Simulation summary

With LDA, we obtain for LaPd4Cu (#65) (remark: doubtful: it includes the strain energy of another functional's geometry) a heat of formation of -0.5 eV per atom.

Calculations on YNi3ZnAl (#10) (in the CaNi3ZnAl lattice) with HSE12s+SOC yield a calculated band gap of 0.0 eV.

With PBEsol, we obtain for Ta3InC (#63) a lowest zone-center optical phonon frequency (negative if imaginary) of 71.51 cm-1.

With HSE06, we obtain for CaZnGa (#194) (under an applied pressure of 0.5 GPa) an average DOS within approximately ±0.2 eV of the Fermi level of 0.376 states/eV per atom.

Calculations on InGaTe2 (#140) (uniaxial [100] strain of -1%) with PBEsol yield a lowest zone-center optical phonon frequency (negative if imaginary) of -43.18 cm-1.

With r2SCAN+SOC, we obtain for TaTi2Mo9 (#71) a V/N of 16 Å³ per atom.

With optB88-vdW, we obtain for SnPtS2Te2 (#10) (uniaxially strained by -3.6% along [100], zero transverse strain) an average DOS within approximately ±0.2 eV of the Fermi level of 0.200 states/eV per atom.

With PBEsol, we obtain for YScInGaN4 (#6) a hole effective mass m_h* harmonically averaged over directions of 1.200 m0, a shear modulus (VRH average) of 38.36 GPa, a Hill Young's modulus E_H of 105.2 GPa, a highest zone-center phonon frequency of the computed cell of 625.7 cm-1, an energy relative to the composition-weighted average of Sc2InGaN4 and Y2InGaN4 in their Amm2 forms of 12.69 meV atom⁻¹ and a ν_H of 0.371.

With PBEsol, we obtain for LiIrBiAsO6 (#146) (remark: doubtful) a hole effective mass m_h* harmonically averaged over directions of 3.397 m0.

With mBEEF, we obtain for Zn2OS (Pmmn) a heat of formation of -1.0 eV per atom.

With LDA, we obtain for Rb2GaScO4 (P2/m) an average electron effective mass of 0.33 m0.

With PBEsol, we obtain for Lu2In2S (#166) (in the Sc2In2S lattice) a lowest zone-center optical phonon frequency (negative if imaginary) of 47.72 cm-1.

With HSE06+D3(BJ), we obtain for SnS2 (P42/nmc) a calculated band gap of 2.1 eV. Experimentally, SnS2 (2H, P-3m1) has a band gap of 2.2 eV (indirect).

With r2SCAN, we obtain for BeHg4STe4 (#44) a heat of formation of -0.2 eV per atom.

With r2SCAN, we obtain for BaSr3Ga4Si4 (#187) a V/N of 25 Å³ per atom.

With HSE06, we obtain for Y6InAgZn4 (#139) a V/N of 24 Å³ per atom.

With PBEsol, we obtain for NaGaH4 (F-43m) a V/N of 13 Å³ per atom. As measured, NaGaH4 (Cmcm) has a volume of 13.32 Å³/atom (diffraction).

Calculations on TiV4W (#216) (under biaxial strain of -1% in the (001) plane) with r2SCAN yield a V/N of 14 Å³ per atom.

With PBEsol, we obtain for VPd2Ni (#123) (remark: without LO-TO splitting) an ω_max(Γ) of 269 cm-1.

Calculations on Ti2Se (P63/mmc) with SCAN yield a heat of formation of -0.8 eV per atom.

With r2SCAN, we obtain for TaRhPt2 (#123) a crystal density of 18.34 g cm⁻³, an average nearest-neighbour interatomic distance of 2.758 Å, a unit-cell parameter a of 3.900 Å, a cell length c of 4.010 Å and an average Pt-site bond length (12 nearest neighbors) of 2.784 Å.

With evGW0@PBEsol, we obtain for Al4Se3S3 (#8) (uniaxial [001] strain of +1%) a calculated band gap of 2.5 eV.

With HSE06, we obtain for La2NbAsO8 (#119) (under biaxial strain of +1% in the (100) plane) a calculated band gap of 5.9 eV.

Calculations on Mn6InGaC2 (#225) (uniaxial [001] strain of -1%) with PET-OMat-S (machine-learned potential) yield a lowest zone-center optical phonon frequency (negative if imaginary) of 121.9 cm-1.

Calculations on Ni6InSn5 (R32) with r2SCAN yield a crystal density of 8.611 g cm⁻³, an average nearest-neighbour interatomic distance of 2.554 Å, a unit-cell parameter a of 6.844 Å, a cell length c of 15.12 Å, an average bond length from Sn to its 6 closest atoms of 2.602 Å and an average bond length from In to its 6 closest atoms of 2.631 Å.

With PBEsol+DMFT, we obtain for Sr4Mn4Sn3Ge (I4mm) (remark: not the ground state) a largest screened d-shell local moment in the paramagnetic phase of 3.502 μB and a max. instantaneous d moment of 3.641 μB.

Calculations on ZrNbSn (I4/mmm) with PBEsol yield an average DOS within approximately ±0.4 eV of the Fermi level of 0.607 states/eV per atom.

Calculations on Sr3TiAl2O9 (#164) with SG4 (remark: without LO-TO splitting) yield an ω_max(Γ) of 748 cm-1.

Calculations on HfZrMoAu (#216) with LDA yield a heat of formation of -0.3 eV per atom.

With MACE-MPA-0 (machine-learned potential), we obtain for CdYZn4 (P6/mmm) a heat of formation of -0.3 eV per atom.

Calculations on GaAl3N4 (#8) (under biaxial strain of -1% in the (001) plane) with r2SCAN yield a V/N of 11 Å³ per atom.

With HSE06, we obtain for orthorhombic SrCuO2 (under an applied pressure of 2.5 GPa) a lowest zone-center optical phonon frequency (negative if imaginary) of 82.74 cm-1.